- Ru2B3 in P63/mmc, hexagonal: DFT (r2SCAN) unit cell dimension a 2.909 Å, c 12.76 Å, mass density 8.328 g cm⁻³, average nearest-neighbor distance 2.051 Å [measured: a = 2.905, c = 12.812 Å (diffraction), density 8.32 g/cm³ (hexagonal, theoretical density from lattice)]